Simulation summary

compound & space group & system & theory & remark & ionization energy [eV] & measured \\
\hline
InCdBr3 (indium cadmium bromide) & Pnma & (010) surface plane, 8.1 Å slab & LDA & - & 6.24 & - \\
BaAl2S4 (barium aluminum sulfide) & I422 & (100) surface plane, 3.8 Å slab & HSE & - & 6.51 & - \\
La2Ni2AsP & P-6m2 & (11-20) surface, 4.1 Å film & GGA-PBEsol & - & 3.39 & - \\
BiSeI (bismuth selenide iodide) & P21/m & nanosheet, 2-layer & rVV10 & - & 6.13 & BiSeI (Pnma): ionisation energy = 6.3 eV (approximate, BiOI contamination on sample surface) \\
MgCuP (magnesium copper phosphide) & P63mc & (11-20) surface plane, 9.9 Å slab & HSE & doubtful: the cells may differ in a second way, such as a distortion that only some of them made, so their differences needn't come from the stated change & 4.29 & - \\
Ca2SnTe3 (calcium tin telluride) & P-3m1 & (11-20) surface plane, 4.5 Å slab & GGA-PBEsol & - & 4.84 & - \\
(11-20)-oriented InAl3P2Sb2 surface & P3m1 & 10.4 Å slab & r²SCAN & - & 5.18 & - \\
Sn2WMo2S10 (tin tungsten molybdenum sulfide) & Cm & nanosheet, number of layers: 1 & rVV10 & - & 6.11 & - \\
SrCa5S6 & C2/m & (010) surface, 6.0 Å film & HSE & - & 4.61 & - \\
TlFeBr3 & Pnma & (001) surface, 22.6 Å film & optPBE-vdW & - & 4.82 & - \\
(11-20)-oriented In4GaAsSb4 surface & R3m & 4.5 Å slab & HSE & - & 5.24 & - \\
(110)-oriented Cu2HgGeS2Te2 surface & Fmm2 & 5.8 Å slab & SG4 & - & 5.40 & - \\
(010)-oriented Ga2Al2AsSb3 surface & Cm & 4.3 Å slab & r²SCAN & - & 5.31 & - \\
(100)-oriented Ba5SSe4 surface & Immm & 9.2 Å slab & LDA & - & 4.18 & - \\
CdHfF6 (cadmium hafnium fluoride) & - & (001) surface slab, thickness of about 8 Å, with substitution of the outermost F by H & r²SCAN & - & 7.35 & - \\
(100)-oriented LaBS3 surface & P21/m & 10.0 Å slab & r²SCAN & - & 5.87 & - \\
Li3Ba2TaN4 (lithium barium tantalum nitride) & C2/c & (001) surface plane, 14.4 Å slab & GGA-PBEsol & - & 3.08 & - \\
γ′-gallium monoselenide & R-3m & nanosheet, 3-layer & r2SCAN+rVV10 & - & 5.52 & GaSe (P-6m2): ionisation energy = 5.4 eV (ultraviolet photoemission in ultrahigh vacuum) \\
ilmenite SnTiO3 & - & nanosheet, number of layers: 1 & r2SCAN+rVV10 & - & 5.77 & - \\
RhSbS3 & P21/m & nanosheet, 2-layer & rVV10 & - & 5.26 & - \\
InAlN2 (indium aluminum nitride) & Pna21 & (010) surface plane, 16.6 Å slab & AM05 & - & 5.38 & - \\
KCd2F5 (potassium cadmium fluoride) & Immm & (100) surface plane, 5.2 Å slab & GGA-PBEsol & - & 6.84 & - \\
CsAuC2 (cesium gold carbide) & P4/mmm & (110) surface plane, 16.7 Å slab & r²SCAN & - & 4.56 & - \\
Al5P2Sb3 & Imm2 & (100) surface, 4.2 Å film & sX-LDA & - & 5.90 & - \\
NbCrTe5 & P21/m & (010) surface, 7.6 Å film & r²SCAN & - & 5.17 & - \\
W2Mo3S10 (tungsten molybdenum sulfide) & Cm & nanosheet, number of layers: 1 & N12 & - & 5.67 & - \\
MgZnS2 & I-42d & (110) surface, 7.8 Å film & BLYP & - & 5.97 & - \\
Sr2CaI6 & - & neutral Ca vacancy in a sheet, 45-atom cell & HSE & - & 7.17 & - \\
(100)-oriented Al5P3As2 surface & C2 & 8.8 Å slab & HISS & - & 5.78 & - \\
CuAsO4 & I41md & (110) surface, 9.0 Å film & GGA-PBEsol & - & 7.59 & - \\
RbNaHg2Br6 (rubidium sodium mercury bromide) & R-3 & (11-20) surface plane, 14.2 Å slab & r²SCAN & doubtful: the cells may differ in a second way, such as a distortion that only some of them made, so their differences needn't come from the stated change & 7.11 & - \\
(001)-oriented orthorhombic perovskite strontium tin oxide surface & Pnma & 11.4 Å slab & HSE & - & 6.97 & SrSnO3 (Pnma): ionisation energy = 7.923 eV (film, 11 nm, in situ UPS) \\